First-principles data

PET-OMAD-S (machine-learned potential) predicts that ordered HgSe0.125Te0.875 (Pmm2) (+1.2% isotropic strain within the (001) plane) has an energy relative to the unstrained cell of 0.812 meV/atom and a mean in-plane stress, positive in tension of 0.316 GPa.

r2SCAN gives Sb2RuFeO6 (Cm) (-4.5% strain along [100], no Poisson relaxation) a net moment of 0.60 μB/atom.

LDA gives the Hf-Sc-Ir compound HfScIr2 (P42/mmc) (remark: doubtful: it includes the strain energy of another functional's geometry) an energy relative to the Fm-3m order of 6.161 meV/atom.

WC predicts that SnPTe3 (Pm) (Pm-ordered, unlike-pair fraction 67%) (remark: doubtful: it includes the strain energy of another functional's geometry) has an energy relative to the P21/m order of 22.84 meV/atom.

r2SCAN gives the Zr-Ti-Co-Cu compound Zr2TiCo3Cu6 (Fmmm) (-1.6% isotropic strain within the (001) plane) a lattice constant a of 4.936 Å, a lattice constant b of 8.089 Å, a lattice constant c of 15.42 Å, a density of 8.504 g/cm³, a mean distance to the nearest neighbour of 2.466 Å and a shortest distance from Ti to its first shell of neighbours of 2.468 Å.

PBEsol gives GaAl5As6 (Pmm2) (-1.2% biaxial strain in the (001) plane) a volume of 22.6 Å³/atom.

r2SCAN gives Ga2In3BSb6 (P3m1) an energy of formation of 0.00 eV/atom.

PBEsol predicts that the Ni-Ta-Al compound Ni2TaAl (P4/mmm) has a lowest optical phonon at the zone centre (negative if imaginary) of 142.1 cm⁻¹.

HSE06 gives magnesium scandium selenide (I-4) a computed smallest direct gap of 3.372 eV, a shear modulus (Hill average) of 9.22 GPa, a Young's modulus (Hill average) of 24.47 GPa, an elastic constant C11 of 28.65 GPa, an elastic constant C12 of 20.39 GPa and an elastic constant C13 of 20.15 GPa. Experiment gives MgSc2Se4 (Fd-3m) an optical gap of 2.3 eV (a weak edge, below a stronger one near 2.8 eV, at 295 K, from a Tauc plot of absorption, on a powder).

rMS-RPBEl predicts that the La-Ir-Pd compound LaIrPd (Imma) (+4.5% isotropic strain within the (001) plane) has a density of states within about 0.2 eV of the Fermi level of 0.615 states/eV per atom.

r2SCAN gives face-centered cubic platinum a volume of 15.3 Å³/atom. Experimentally, it has a volume of 15.08 Å³/atom (diffraction).

rSCAN gives MnP-type vanadium monosulfide (under uniaxial strain of +1.6% in the [100] direction) a density of states within about 0.2 eV of the Fermi level of 0.900 states/eV per atom.

MS2 predicts that TlMgSbBr6 (P-31c) has a hole mass (harmonic mean over directions) of 1.242 m_e.

LDA predicts that Mg2Zn4Se4TeS (Cm) (remark: doubtful: it includes the strain energy of another functional's geometry) has an energy of formation of -0.77 eV/atom.

HSE12 predicts that BaFePtP2 (barium iron platinum phosphide) (F222) has a net moment of 0.00 μB/atom.

PBEsol gives Nb2CoNiSi2 (niobium cobalt nickel silicide) (R-3m) an elastic constant C33 of 250.5 GPa, an elastic constant C44 of 58.15 GPa, a Poisson's ratio (Hill average) of 0.358, a longitudinal speed of sound in a polycrystal of 6.224 km/s, a transverse speed of sound in a polycrystal of 2.929 km/s and an elastic Debye temperature of 397.4 K.

SevenNet-0 (machine-learned potential) predicts that the Ni-Ag-Cu-Sn compound Ni2AgCu6Sn3 (Imm2) (at p = 5 GPa) has a volume of 14.0 Å³/atom.

PBEsol+DMFT predicts that the W-Co compound WCo5 (Cmmm) has a largest lasting moment of a d shell in the paramagnet of 0.383 μB, a largest instantaneous moment of a d shell of 1.500 μB and a mass enhancement of the quasiparticles of 1.639.

r2SCAN gives TiMoRuCo3 (R3m) a computed band gap of 0.00 eV.

PET-OMat-S (machine-learned potential) gives the Y-Zn-Ga compound Y4Zn3Ga (R-3m) (under uniaxial strain of +1.2% in the [1-100] direction) a volume of 23.0 Å³/atom.

HSE06 gives the Ti-Mo-Co-Ni compound Ti2MoCo6Ni3 (R3m) a computed band gap of 0.00 eV.

CHGNet 0.3.0 (machine-learned potential) gives ordered Mg0.25Cd0.75Se (C2/m) (+3% strain along [100], no Poisson relaxation) an energy relative to the unstrained cell of 5.517 meV/atom and a uniaxial stress, positive in tension of 2.483 GPa.

mBEEF gives the Cr-Au compound CrAu3 (I4/mmm) a net moment of 0.00 μB/atom.

PBEsol gives the Ta-Pd-Al compound TaPd6Al (P4/mmm) (remark: without LO-TO splitting) a top optical phonon of 239 cm-1.

r2SCAN predicts that the In-La-Pt compound In2LaPt (Cmcm) (cell parameters taken from Mg2LaPt) has a density of states within about 0.2 eV of the Fermi level of 0.637 states/eV per atom.

PET-OMat-S (machine-learned potential) predicts that Ca6Y2O (calcium yttrium oxide) (Fm-3m) (remark: without LO-TO splitting) has a top optical phonon of 219 cm-1.

PET-OMat-S (machine-learned potential) predicts that the Mo-Rh-Co compound MoRh3Co2 (P-6m2) (remark: without LO-TO splitting) has a top optical phonon of 247 cm-1.

LDA gives CaPdAs (calcium palladium arsenide) (P-6m2) a density of states within about 0.2 eV of the Fermi level of 0.416 states/eV per atom and a mean Fermi velocity of 6.418 10⁵ m/s.

LDA predicts that 4H-gallium selenide has a volume of 23.8 Å³/atom. In the lab, it shows a volume of 24.41 Å³/atom (diffraction).

WC predicts that germanium (Im-3m) has a volume of 18.5 Å³/atom. When Ge (Fd-3m) is measured, the volume is 22.63 Å³/atom (298 K, diffraction).

HSE12s predicts that the Zr-Ti-Mo-Zn compound ZrTi2MoZn2 (Cmmm) (under uniaxial strain of +3% in the [001] direction) has a density of states within about 0.2 eV of the Fermi level of 0.771 states/eV per atom, an energy relative to the unstrained cell of 4.446 meV/atom and a uniaxial stress, positive in tension of 2.394 GPa.

HLE17 gives WCl6 (R-3) (at 6 GPa) a mean electron mass of 1.01 m_e.